LDA run on LiNiSi2 [Cmcm, no. 63] finished: average volume per atom = 13.3 Å3/atom
MACE-MPA-0 (machine-learned potential) run on CdSnSTe [R3m, no. 160] finished: average volume per atom = 27.1 Å3/atom
PET-OMat-S (machine-learned potential) run on VMoSe5 [Pm, no. 6], pressure: 2.5 GPa (remark: doubtful: the cells may differ in a second way, such as a distortion that only some of them made, so their differences needn't come from the stated change) finished: average volume per atom = 22.3 Å3/atom
SevenNet-0 (machine-learned potential) run on AgNaBeF4 [P6_3, no. 173] finished: average volume per atom = 14.3 Å3/atom
PBEsol run on ordered In0.8Al0.2P [R3m, no. 160] finished: average volume per atom = 24.4 Å3/atom
AM05 run on Be [P6_3/mmc, no. 194], -1.6% (0001) biaxial strain finished: average volume per atom = 7.5 Å3/atom; vs measured: unstrained Be (P63/mmc): volume = 8.11 Å³/atom (diffraction)
r2SCAN run on Mg2CdWTe6 [Imm2, no. 44] finished: average volume per atom = 38.4 Å3/atom
MACE-MPA-0 (machine-learned potential) run on BaSrZrTiO6 [Pmm2], +3% biaxial strain in the (001) plane finished: average volume per atom = 14.7 Å3/atom
LDA run on ordered AlTe0.5Se0.25S0.25 [P3m1, no. 156] finished: average volume per atom = 26.1 Å3/atom
PBE+D3(BJ) run on Zr3Se2S4 [P-1, no. 2], +0.5% (001) biaxial strain finished: average volume per atom = 22.8 Å3/atom
PBE run on Ca3Zr2O7 [I4/mmm] finished: average volume per atom = 14.4 Å3/atom
MACE-MPA-0 (machine-learned potential) run on Ni2P [P-62m, no. 189], uniaxial strain ε = -1.2% along [0001] finished: average volume per atom = 11.1 Å3/atom; vs measured: unstrained Ni2P (P-62m): volume = 11.17 Å³/atom (diffraction)
PBEsol run on HAsTe3 [R-3, no. 148] finished: average volume per atom = 22.7 Å3/atom
rev-vdW-DF2 run on Pb2AsI [Amm2, no. 38], pressure: 3 GPa finished: average volume per atom = 30.1 Å3/atom
optB88-vdW run on B2AsSb [R3m, no. 160], uniaxial strain ε = +2% along [0001] finished: average volume per atom = 16.6 Å3/atom
PBE+U run on BaGd2Te4 [Pnma, no. 62] finished: average volume per atom = 36.9 Å3/atom; vs measured: volume = 35.64 Å³/atom (diffraction)